DFT results

## Pb2ZrTiO6 [Pmm2], fluorine-for-oxygen substitution (next to 2 Ti), 16.7% F doping
HSE06 hybrid DFT results
calculated widest gap near the Fermi level: 1.291 eV
calculated gap between filled and empty levels: 0.662 eV
net spin moment of the cell: 0.998 μB
largest spin moment on one atom: 0.887 μB

## Al3BP2As2 [Pmm2]
r2SCAN meta-GGA results
calculated widest gap near the Fermi level: 0.982 eV
calculated gap between filled and empty levels: 0.982 eV

## CaWO4 [I41/amd], nitrogen-for-oxygen substitution, sublattice concentration 1/24
r2SCAN0 results
remark: doubtful
calculated widest gap near the Fermi level: 3.448 eV

## Al5As4Sb [Cm], germanium-for-arsenic substitution (site 2 of 2), sublattice concentration 1/12
HSE06 hybrid DFT results
calculated widest gap near the Fermi level: 1.509 eV
calculated gap between filled and empty levels: 0.000 eV

## Ca2NiN2 [I4/mmm]
HSE06 hybrid DFT results
calculated widest gap near the Fermi level: 2.463 eV
calculated gap between filled and empty levels: 2.463 eV
largest spin moment on one atom: 1.320 μB

## Zn4SeTe3 [P-43m], arsenic-for-selenium substitution, sublattice concentration 1/4
HSE06 hybrid DFT results
calculated widest gap near the Fermi level: 1.897 eV
calculated gap between filled and empty levels: 0.000 eV

## LaScBi2O6 [R3], phosphorus-for-oxygen substitution (site 2 of 2), sublattice concentration 1/24
HSE12 results
remark: doubtful
calculated widest gap near the Fermi level: 1.646 eV

## wolframite-type ScTaO4
B3PW91 results
calculated widest gap near the Fermi level: 6.041 eV
calculated gap between filled and empty levels: 6.041 eV

## orthorhombic MgGeN2, titanium-for-germanium substitution, sublattice concentration 1/8
DFT-LDA results
calculated widest gap near the Fermi level: 3.096 eV
calculated gap between filled and empty levels: 3.096 eV
experiment: MgGeN2 (Pna21): band gap = 4.28 eV (film, optical transmittance)

## Cd6Zn2SSe7 [P3m1], neutral sulfur-on-selenium antisite (site 1 of 7), supercell size: 48 atoms
HISS+SOC results
calculated widest gap near the Fermi level: 1.834 eV
calculated gap between filled and empty levels: 1.834 eV

## Rb2Mn3S4 [Ibam], neutral manganese vacancy (site 2 of 2), supercell size: 36 atoms
r2SCAN meta-GGA results
remark: not the ground state
calculated widest gap near the Fermi level: 1.191 eV
calculated gap between filled and empty levels: 0.000 eV

## ramsdellite TiO2
PBE0 results
calculated widest gap near the Fermi level: 4.899 eV
calculated gap between filled and empty levels: 4.899 eV
experiment: TiO2 (anatase, I41/amd): band gap = 3.2 eV (bulk value)

## TlSe-type InGaTe2 [I4/mcm], antimony-for-indium substitution, sublattice concentration 1/8
HISS+SOC results
calculated widest gap near the Fermi level: 0.249 eV
calculated gap between filled and empty levels: 0.249 eV

## theta-Al2O3, arsenic-for-oxygen substitution (site 1 of 3), sublattice concentration 1/36
HSE06 hybrid DFT results
calculated widest gap near the Fermi level: 2.610 eV
calculated gap between filled and empty levels: 1.498 eV
net spin moment of the cell: 1 μB
largest spin moment on one atom: 0.343 μB
experiment: undoped Al2O3 (θ, C2/m): band gap = 7.4 eV

## CsPbBiCl6 [P312], neutral interstitial chlorine, supercell size: 27 atoms
DFT-LDA results
calculated widest gap near the Fermi level: 2.730 eV
calculated gap between filled and empty levels: 0.000 eV

## In2Al2P3As [P3m1]
HSE06 hybrid DFT results
calculated widest gap near the Fermi level: 2.162 eV
calculated gap between filled and empty levels: 2.162 eV